{"compound": "barium hexafluorosilicate (BaSiF6)", "space_group": "Fm-3m, No. 225", "method": "r²SCAN", "theoretical energy band gap [eV]": 7.77}
{"compound": "α-mercury sulfide", "measured": "band gap = 2.0 eV (red form)", "method": "GLLB-SC", "theoretical energy band gap [eV]": 2.87}
{"compound": "wurtzite indium antimonide", "measured": "InSb (zincblende, F-43m): band gap = 0.17 eV (300 K)", "method": "HSE12s", "theoretical smallest direct gap [eV]": 0.403}
{"compound": "α-MoB2", "space_group": "P6/mmm", "system": "-3% biaxial strain in the (11-20) plane", "measured": "unstrained MoB2 (P6/mmm): volume = 8.14 Å³/atom (diffraction)", "method": "GGA-PBEsol", "average volume per atom [A^3/atom]": 8.3}